With hybrid DFT (HSE06), we obtain for ZnAl2As2S [Cmc21] a computed band gap of 2.95 eV.

Calculations on GaGeSe [R-3m, No. 166] with hybrid DFT (HSE06) yield a computed band gap of 0.98 eV.

With DD-RSH-CAM, we obtain for Be3N2 [Ia-3] a computed band gap of 5.45 eV. As measured, Be3N2 (Ia-3) has a band gap of 3.8 eV (film, ellipsometry).

Calculations on BeZn8As6 [P-1] with hybrid DFT (HSE06) yield a computed band gap of 0.98 eV.

Calculations on Al₅O₁₅P₃ [C2, No. 5] with hybrid DFT (HSE06) yield a computed band gap of 6.86 eV.

Calculations on Sr3TeO6 [P-1] with hybrid DFT (HSE06) yield a computed band gap of 5.09 eV.

Calculations on Fe₅O₈ [R-3m, No. 166] with DFT (r2SCAN) yield a computed band gap of 0.00 eV.

With r2SCAN+U, we obtain for NiCuF₆ [P-1, No. 2] a computed band gap of 0.52 eV.

Calculations on TaHfTe [P4/nmm, No. 129] (no spin) with r2SCAN+rVV10 yield a computed band gap of 0.00 eV.

With G0W0 with spin-orbit coupling, we obtain for Ga₂SiPo [I-42d, No. 122] a computed band gap of 0.57 eV.

With HSE06+D3, we obtain for boron monoselenide (BSe) [P-3m1, No. 164] a computed band gap of 2.49 eV.

Calculations on Tl2Ca2O5 [Cmcm] with hybrid DFT (HSE06) yield a computed band gap of 2.16 eV.

With hybrid DFT (HSE06), we obtain for zinc germanate (Zn₂GeO₄) [R-3, No. 148] a computed band gap of 4.05 eV. When it is measured, the band gap is 4.6 eV (willemite).

With hybrid DFT (HSE06), we obtain for SrTh2GeNb2O12 [C2/c] a computed band gap of 5.40 eV.

Calculations on Al₂Co₃Ge [P-3m1, No. 164] with r2SCAN+rVV10 yield a computed band gap of 0.00 eV.

With hybrid DFT (HSE06), we obtain for TaSc₃O₇ [C2/m, No. 12] a computed band gap of 4.64 eV.

With hybrid DFT (HSE06), we obtain for ZnAg₂O₂ [P2₁/c, No. 14] a computed band gap of 1.54 eV.

Calculations on TaGaBa₂O₆ [Fm-3m, No. 225] with hybrid DFT (HSE06) yield a computed band gap of 5.58 eV.

With DFT (r2SCAN), we obtain for YGeSbTe₄ [P2₁/m, No. 11] a computed band gap of 0.67 eV.

With hybrid DFT (HSE06), we obtain for Cr₂SiO₅ [I4₁/amd, No. 141] a computed band gap of 4.65 eV.

With DD-r2SCANH with spin-orbit coupling, we obtain for ordered MgSe₀.₅S₀.₅ [P-4m2, No. 115] a computed band gap of 4.74 eV.

With DFT (r2SCAN), we obtain for Al₄ZnAs₄Se [R3m, No. 160] a computed band gap of 1.84 eV.

Calculations on Ni₆CoFe [Fm-3m, No. 225] with DFT (r2SCAN) yield a computed band gap of 0.00 eV.

With an optimally tuned hybrid with spin-orbit coupling, we obtain for Al₅Ga₂P₅S₃ [Pmc2₁, No. 26] a computed band gap of 3.33 eV.